Crystal	Symmetry	System	Method	Remark	ω_max(Γ) [cm-1]	expt.
KScS2	P-3m1	-	PET-OMat-S+D3(BJ) (machine-learned potential)	without LO-TO splitting	344	-
La2CuO2	I4/mmm	-	SevenNet-l3i5 (machine-learned potential)	without LO-TO splitting	433	-
BaPdInZn2	I4mm	-	DFT-PBEsol	without LO-TO splitting	180	-
Cs2CdMgI2Br4	I4/mmm	-	DFT (r2SCAN)	without LO-TO splitting	214	-
TaW4	R-3m	+1% biaxial strain in the (11-20) plane	hybrid DFT (HSE06)	without LO-TO splitting	207	-
silver dicyanamide	Pnma	-3% uniaxial strain along [001], other dimensions held	DFT-PBEsol	without LO-TO splitting	2334	-
Sc3PTe2	I4/mmm	on the lattice of In3PTe2	hybrid DFT (HSE06)	without LO-TO splitting	401	-
La2PdZnAs2O2	P-4m2	+0.8% uniaxial strain along [100]	DFT-PBEsol	without LO-TO splitting	414	-
gamma′-tetracobalt nitride	-	-2% uniaxial strain along [111]	DFT (r2SCAN)	without LO-TO splitting	671	-
TiNiCuZn	F-43m	-	DFT-PBEsol	without LO-TO splitting	264	-
Sc2AlN3	Immm	-1.5% uniaxial strain along [001]	DFT (r2SCAN)	without LO-TO splitting	652	-
Mg2Cd4TeSSe4	C2/m	-2.25% biaxial strain in the (001) plane	DFT (r2SCAN)	without LO-TO splitting	239	-
VF5	P4/n	at 6 GPa	vdW-DF2	without LO-TO splitting	748	-
ScAl2Ga2N5	R3m	-	DFT-PBEsol	without LO-TO splitting	777	-
beta-Sn	I41/amd	+1% uniaxial strain along [001], other dimensions held	hybrid DFT (HSE06)	without LO-TO splitting	126	unstrained Sn (beta-Sn, body-centred tetragonal, I41/amd): highest zone-centre phonon 125.1 cm⁻¹ (300 K, Raman scattering)
Rb3Ag2I5	Immm	-	DFT (r2SCAN)	without LO-TO splitting	125	-